Calculated properties

[r²SCAN+U] triclinic F6Li2NiRb [P-1] (remark: the magnetic order is undecided): maximum local moment m_max = 1.74 μB, μ_0M_s = 0.09 T, ferromagnetic stabilization energy relative to the lowest competing magnetic order = 0.0 meV per magnetic atom
[GGA-PBE] half-Heusler HfRhSb: cell volume per atom = 21 Å3/atom
[HSE] Na2Pd3S4 [Immm]: theoretical minimum vertical gap between the valence and conduction bands = 1.44 eV
[r²SCAN+rVV10] orthorhombic Br5CsK4 [Pmmn]: theoretical minimum vertical gap between the valence and conduction bands = 4.93 eV
[GGA-PBE] cubic DyKPt4 [F-43m]: formation energy = -0.7 eV/atom
[GGA-PBEsol] cubic Ho4OsZn3 [Im-3m], compare: mixture (remark: 4f levels left out): PBEsol equilibrium volume = 20.22 Å3/atom, formation energy calculated with the PBEsol functional = -0.321 eV/atom
[HSE] orthorhombic AgF5K4 [Immm]: formation energy = -2.4 eV/atom
[G0W0 from HSE06] CdFeF4 [I4/mcm], start: HSE06: G0W0 quasiparticle band gap with an HSE06 starting point = 4.24 eV, smallest direct QP gap between same-spin bands from one-shot GW on HSE06 = 4.31 eV, CBM spin splitting ΔE_CBM (G₀W₀/HSE06) = 0.00 eV, valence band edge spin splitting (HSE06+G0W0) = 0.00 eV
[GGA-PBE] orthorhombic BaCuP3Zn3 [Cmc21]: cell volume per atom = 19 Å3/atom
[r²SCAN+rVV10] orthorhombic Cs2S4TaTl [Cmc21]: cell volume per atom = 33 Å3/atom
[r²SCAN] tetragonal CuHg2Pd4Sn [P4/mmm]: net spin moment = 0.0 μ_B/atom
[r²SCAN] monoclinic silver chromium thiophosphate (AgCrP2S6) [P2/c]: formation energy = -0.5 eV/atom
[r²SCAN] Li2BaSn [Fm-3m]: net spin moment = 0.0 μ_B/atom
[r²SCAN] cubic IrMnRuSb [F-43m]: maximum local moment m_max = 3.91 μB, μ_0M_s = 0.95 T, magnitude of the spin polarisation of the Fermi-level density of states = 97 %, ferromagnetic stabilization energy relative to the lowest competing magnetic order = 100 meV per magnetic atom
[r²SCAN+rVV10] cubic antiperovskite Ca3OSi: cell volume per atom = 21 Å3/atom [measured: Ca3OSi (Pnma): volume 20.98 Å³/atom (diffraction)]
[r²SCAN] tetragonal trimanganese carbide (Mn3C) [I-42m]: maximum local moment m_max = 2.71 μB, μ_0M_s = 0.00 T, magnitude of the spin polarisation of the Fermi-level density of states = 0.0 %, ferromagnetic stabilization energy relative to the lowest competing magnetic order = -170 meV per magnetic atom